{"compound": "VCrPt6", "space_group": "P4/mmm", "method": "LDA", "net spin moment [Bohr magnetons per atom]": 0.48}
{"compound": "MnAuSe4", "space_group": "P2/m", "system": "spins parallel", "method": "TM", "net spin moment [Bohr magnetons per atom]": 0.34}
{"compound": "NiCoFe₅Mn", "space_group": "Immm, No. 71", "system": "(001) biaxial strain, ε∥ = +3%, ε⊥ = 0", "method": "r²SCAN", "net spin moment [Bohr magnetons per atom]": 2.43}
{"compound": "CoPt", "space_group": "R3̄m, No. 166", "system": "using the PtRu cell parameters", "method": "WC", "net spin moment [Bohr magnetons per atom]": 1.09, "observed": "unstrained CoPt (tetragonal, P4/mmm): saturation moment per atom = 1.18 μB (low temperature)"}
{"compound": "SrFeAlSe4", "space_group": "P4/nbm", "system": "at 1 GPa", "method": "HSE06", "net spin moment [Bohr magnetons per atom]": 0.71}
{"compound": "GdVO4", "space_group": "I41/amd", "system": "-2.4% uniaxial strain along [001]", "method": "HSE06", "net spin moment [Bohr magnetons per atom]": 1.17}
{"compound": "Pt₃Mo", "space_group": "Pm3̄m, No. 221", "method": "rev-vdW-DF2", "net spin moment [Bohr magnetons per atom]": 0.44}
{"compound": "C₄H₂₄Cl₂N₈NiO₈Se₄", "space_group": "P1̄, No. 2", "method": "PBEsol", "net spin moment [Bohr magnetons per atom]": 0.04}
{"compound": "Fe₂RuSr₃O₉", "space_group": "P3̄m1, No. 164", "method": "HSE06", "net spin moment [Bohr magnetons per atom]": 0.80}
{"compound": "GaNiPt₄", "space_group": "Cmmm, No. 65", "system": "opposite spins on successive (010) layers", "method": "PBEsol", "net spin moment [Bohr magnetons per atom]": 0.00}
{"compound": "Mn₃Ge", "space_group": "Pm3̄m, No. 221", "system": "all spins aligned parallel", "method": "r2SCAN+SOC", "net spin moment [Bohr magnetons per atom]": 1.78, "observed": "Mn3Ge (D0_22, I4/mmm): saturation moment per atom = 0.23 μB (298 K, composition Mn3.4Ge)"}
{"compound": "Sr2NiO4", "space_group": "Fd-3m", "method": "PBEsol+U", "net spin moment [Bohr magnetons per atom]": 0.57}
{"compound": "fct FePt", "system": "-0.8% (001) biaxial strain", "method": "r2SCAN+rVV10", "remark": "not the ground state", "net spin moment [Bohr magnetons per atom]": 0.00, "observed": "unstrained FePt (P4/mmm): net moment = 1.7 μB/atom"}
{"compound": "CsRb3Gd4O8", "space_group": "R-3m", "method": "PBEsol", "net spin moment [Bohr magnetons per atom]": 1.75}
{"compound": "PdCrO4", "space_group": "Cmmm", "system": "spins up-up-down", "method": "rMS-RPBEl", "net spin moment [Bohr magnetons per atom]": 0.11}
{"compound": "Fe₃GaBa₂O₈", "space_group": "P3, No. 143", "method": "HSE06", "remark": "not the ground state", "net spin moment [Bohr magnetons per atom]": 1.07}